Simulation summary

[PBEsol] PbZn4S4Te in R3m: volume per atom = 23.2 Å³/atom
[GFN1-xTB (tight binding)] ZrSi4C5 in No. 82: volume per atom = 12.1 Å³/atom
[r2SCAN] ordered Cs0.5Rb0.5AgS in No. 99: volume per atom = 27.0 Å³/atom
[MACE-MPA-0 (machine-learned potential)] NbFeNiGa intermetallic in No. 119: volume per atom = 13.3 Å³/atom
[r2SCAN] Ti3Ag in P63/mmc: volume per atom = 17.0 Å³/atom; vs measured: Ti3Ag (P4/mmm): volume = 17.31 Å³/atom (diffraction)
[MACE-MPA-0 (machine-learned potential)] SrYPt2Ga2 intermetallic in No. 164: volume per atom = 22.6 Å³/atom
[PET-MAD-S 1.6 (machine-learned potential)] Cd2Zn5Se7 in R3m: volume per atom = 24.4 Å³/atom
[rVV10] W4Se3STe4 in Pm: volume per atom = 23.6 Å³/atom
[PET-MAD-S 1.6 (machine-learned potential)] Zr2AlC (zirconium aluminum carbide) in No. 166: volume per atom = 17.3 Å³/atom
[PET-MAD-S 1.6 (machine-learned potential)] ordered W2Al0.75Ga0.25 in No. 71: volume per atom = 15.5 Å³/atom
[HSE06] Cu2AlBS4 in No. 82, +0.8% biaxial strain in the (001) plane: volume per atom = 16.5 Å³/atom
[PBEsol] Cs4GaBr5 (cesium gallium bromide) in No. 79: volume per atom = 43.1 Å³/atom
[SevenNet-0 (machine-learned potential)] Cs2NaGaF6 (cesium sodium gallium fluoride) in No. 225: volume per atom = 17.2 Å³/atom
[PBEsol] Na2LiSb in P63/mmc: volume per atom = 25.4 Å³/atom
[SCAN+rVV10] cadmium(II) sulfide in No. 154: volume per atom = 21.4 Å³/atom; vs measured: CdS (F-43m): volume = 24.81 Å³/atom (diffraction)
[PET-OMat-S+D3(BJ) (machine-learned potential)] Na2CuRhCl6 (sodium copper rhodium chloride) in No. 146 (remark: doubtful: it relaxed to a cell whose proportions differ from the given one's by over 8%): volume per atom = 21.7 Å³/atom
[LAK] ordered Al0.5In0.5P in No. 31: volume per atom = 23.5 Å³/atom
[r2SCAN] HfS2 in Pbcn: volume per atom = 22.0 Å³/atom
[r2SCAN] NaBi2TaO6 (sodium bismuth tantalum oxide) in No. 146, +3% biaxial strain in the (10-10) plane: volume per atom = 14.8 Å³/atom
[r2SCAN] MgInAl intermetallic in No. 74: volume per atom = 22.3 Å³/atom
[PBEsol] scandium dioxide in No. 2: volume per atom = 10.8 Å³/atom
[AM05] RbIF in I4/mmm: volume per atom = 31.0 Å³/atom
[SCAN] La2ScCu intermetallic in No. 99: volume per atom = 26.9 Å³/atom
[MS-B86bl] SrAuCuGe2 (strontium gold copper germanide) in No. 119, +2.25% biaxial strain in the (001) plane: volume per atom = 20.6 Å³/atom